Calculated properties

formula & symmetry & case & method & remark & V/N [Å³/atom] & experiment \\
\hline
orthorhombic Ga$_4$NP$_3$ & Pmm2, orthorhombic & - & GGA-PBEsol & - & 18 & - \\
orthorhombic LaCoRh & Imma, orthorhombic & - & HISS & not the ground state; doubtful & 19 & - \\
orthorhombic V$_3$B$_4$ & Immm, orthorhombic & -1% uniaxial deformation along [100] & HISS & - & 8 & unstrained V3B4 (Immm): volume 8.62 Å³/atom (295 K, diffraction) \\
monoclinic Pt$_6$CdAg$_3$ & Pm, monoclinic & - & HSE & - & 16 & - \\
monoclinic YHSeS & Pm, monoclinic & - & rVV10 & - & 23 & - \\
monoclinic InAl$_2$P$_2$Bi & Cm, monoclinic & - & PET-OMAD-S (machine-learned potential) & - & 25 & - \\
HgMg3S3Se & R3m & - & HSE & - & 24 & - \\
tetragonal Zr$_2$SiGeO$_8$ & I$\bar{4}$m2, tetragonal & under biaxial strain of +1% in the (110) plane & r²SCAN & - & 11 & - \\
tetragonal HfV$_2$N & P4/nmm, tetragonal & - & r²SCAN & - & 13 & - \\
Ti3Co2Cu & P4/mmm & - & optPBE-vdW & doubtful & 14 & - \\
Nb4Co4Ga2BiSb & I-4 & - & MACE-MPA-0 (machine-learned potential) & - & 17 & - \\
RbLi2SeCl & I4mm & - & vdW-DF2 & - & 25 & - \\